C2H4ONF (P-1): theory against experiment

Volume: experiment: 9.67 Å³/atom (diffraction) | calculated: rev-vdW-DF2 8.772 Å³/atom; LDA 7.658 Å³/atom; r²SCAN+rVV10 8.54 Å³/atom; r²SCAN+D3(BJ) 8.464 Å³/atom